DFT results

Calculations on ErVS4 [I4_1/amd, No. 141] with SevenNet-l3i5 (machine-learned potential) yield an incompressibility of 64 GPa.
Calculations on CaNiPdGeSi [P4/nmm] (1 + 1 superlattice) with MACE-MPA-0 (machine-learned potential) yield an incompressibility of 90 GPa.
Calculations on IrNi3 [Imm2, No. 44] with SevenNet-0 (machine-learned potential) yield an incompressibility of 239 GPa.
With MACE-MPA-0 (machine-learned potential), we obtain for CaCoSn [P4/nmm, No. 129] an incompressibility of 45 GPa.
With PBEsol, we obtain for C54 titanium disilicide [Fddd, No. 70] an incompressibility of 153 GPa. Measurements on it find a bulk modulus of 148.9 GPa (single crystal, Hill average of Nakamura's measured elastic constants).
With EAM (force field), we obtain for CoAgCu4 [C2/m, No. 12] (2 + 2 superlattice) an incompressibility of 126 GPa.
With PET-MAD-S 1.6 (machine-learned potential), we obtain for BeCu2SiSe2S2 [Pm] (2 + 2 superlattice) an incompressibility of 75 GPa.
With SevenNet-0 (machine-learned potential), we obtain for TaNbCo4 [Pmma, No. 51] (2 + 2 superlattice) an incompressibility of 205 GPa.